{"formula": "ScZrRu2", "sg": "P4/mmm", "xc": "PBEsol", "resistivity at 300 K [μΩ cm]": 4}
{"formula": "Lu2InGe", "sg": "Amm2", "xc": "PBEsol", "resistivity at 300 K [μΩ cm]": 30}
{"formula": "Y2Sc2O", "sg": "P4/mmm", "xc": "PBEsol", "resistivity at 300 K [μΩ cm]": 44}
{"formula": "Ta4WMoAg2", "sg": "Amm2", "xc": "r2SCAN", "resistivity at 300 K [μΩ cm]": 51}
{"formula": "NbWVC3", "sg": "Cm", "xc": "r2SCAN", "resistivity at 300 K [μΩ cm]": 67}
{"formula": "PtNiSi", "sg": "P4/nmm", "lab value": "PtNiSi (P-62m): resistivity 273 μΩ cm (polycrystal, 300 K, four-probe)", "xc": "PBEsol", "resistivity at 300 K [μΩ cm]": 10}
{"formula": "Be", "sg": "P6_3/mmc", "case": "shear strain of +1.8% between the [0001] and [11-20] directions", "lab value": "unstrained Be (hexagonal, P63/mmc): resistivity 4 μΩ cm", "xc": "PBEsol", "resistivity at 300 K [μΩ cm]": 4}
{"formula": "Sr2CuIn3", "sg": "Cm", "case": "on the lattice of Sr2AuIn3", "xc": "r2SCAN", "resistivity at 300 K [μΩ cm]": 59}